Crystal & Symmetry & Case & measured & Method & V/N [Å³/atom] \\
\hline
Cd2EuBa & Fm-3m & - & - & PBE & 34.6 \\
LiNiOF & P4/nmm & - & - & r2SCAN+U & 8.7 \\
AlBO3 & Pbca & - & AlBO3 (R-3c): volume 7.91 Å³/atom (diffraction) & r2SCAN0 & 7.6 \\
Li2HfI6 & P-31m & - & - & r2SCAN+rVV10 & 33.0 \\
Cs2LiLaBr6 & P-3m1 & - & - & r2SCAN+rVV10 & 35.4 \\
BeNiTi & Pnma & non-spin-polarized & - & r2SCAN & 11.6 \\
YKGeS4 & P2_1 & - & - & r2SCAN+rVV10 & 24.8 \\
Ru3Sb2TeS3 & Pc & - & - & PBE & 19.1 \\
AgRbCs2F4 & I4/mmm & - & - & r2SCAN & 23.1 \\
GaPt4Sc & P4/mmm & - & - & r2SCAN & 15.4 \\
Cs3NiO6 & P-1 & - & - & r2SCAN+U & 22.7 \\
HfEuS3 & Pnma & - & - & r2SCAN & 22.6 \\